DFT results

Compound & Symmetry & Case & Functional & Remark & Volume [Å³ per atom] & measured \\
\hline
Ag$_{7}$Pb$_{3}$ & C2/m & at p = 5 GPa & r²SCAN & - & 19.6 & - \\
Nb$_{2}$Ru$_{5}$Co & Pmmm & - & PBEsol & - & 13.8 & - \\
MgHfRh4Zn2 & I4mm & - & MACE-MPA-0 (machine-learned potential) & - & 14.9 & - \\
W$_{8}$Pt & I4/mmm & - & r2SCAN+rVV10 & - & 15.8 & - \\
MnFe$_{8}$Pt$_{2}$Pd & Amm2 & - & PBEsol & not the ground state & 12.5 & - \\
Hf3Zr3PtCu & R3 & - & r2SCAN+rVV10 & - & 19.6 & - \\
NbTe2 & P63/mmc & - & r2SCAN+D3(BJ) & - & 26.4 & NbTe2 (C2/m): volume 26.20 Å³/atom (diffraction) \\
Ni$_{2}$Ge & P6$_{3}$/mmc & uniaxial [11-20] strain of -1.6% & PBEsol & - & 11.4 & - \\
LiCoC$_{4}$O$_{4}$ & I-4m2 & - & PET-OMat-S (machine-learned potential) & - & 13.9 & - \\
PdCuIn$_{2}$ & P-6m2 & - & HSE06 & - & 18.4 & - \\
Ga$_{8}$N$_{7}$Sb & I-42m & - & PBEsol & - & 13.0 & - \\
Mg$_{3}$Hg$_{2}$STe$_{4}$ & R3m & uniaxial [1-100] strain of +3% & PBEsol & - & 31.9 & - \\
ordered Zr$_{0.75}$Ti$_{0.25}$O$_{2}$ & Cmmm & - & WC & - & 12.2 & - \\
ZrPt$_{3}$Se$_{6}$Te$_{2}$ & P3m1 & - & r2SCAN+rVV10 & - & 23.4 & - \\
Hf6RhPb2 & P-62m & +1% uniaxial strain along [0001] & PET-OMAD-S (machine-learned potential) & - & 21.1 & - \\
Fe$_{2}$Co$_{2}$Pd$_{3}$ & R3m & - & r²SCAN & - & 13.3 & - \\
SO$_{2}$ & Aea2 & at p = 6 GPa & rev-vdW-DF2 & - & 13.4 & SO2 (Aea2) at ambient pressure: volume 18.45 Å³/atom (143 K, diffraction) \\
Al10GaInN10As2 & P1, triclinic & - & r²SCAN & - & 12.5 & - \\
LiBiO$_{2}$ & P6$_{3}$/mmc & - & HSE06 & - & 16.8 & LiBiO2 (Ibam): volume 14.51 Å³/atom (diffraction) \\
CuSiF$_{6}$ & P-1 & - & PBEsol & - & 11.1 & - \\
Zn$_{5}$S$_{2}$SeTe$_{2}$ & Cm & - & PBEsol & - & 23.1 & - \\
LaRh$_{2}$O$_{6}$ & P-31m & - & r²SCAN & - & 13.3 & - \\
Li$_{2}$Ta$_{2}$Se$_{3}$S & P3m1 & - & MS-B86bl & - & 17.5 & - \\
Ca$_{2}$SnO$_{4}$ & Pbam & - & PBEsol & - & 12.9 & volume 13.02 Å³/atom (diffraction) \\